MgCu2-type Fe$_2$Y | HSEsol | Y spin magnetic moment m$_s$: 0.69 μ_B | Fe spin magnetic moment m$_s$: 2.92 μ_B [observed: ordered moment = 1.77 μB (cubic, for Fe, from net magnetization and neutron Y moment)]
Fe$_3$Y (R-3m, #166) | DFT-r2SCAN | Y spin magnetic moment m$_s$: 0.53 μ_B | Fe spin magnetic moment m$_s$: 2.69 μ_B [observed: ordered moment = 1.77 μB (polycrystal, for Fe, 2 K, mean over Fe sites)]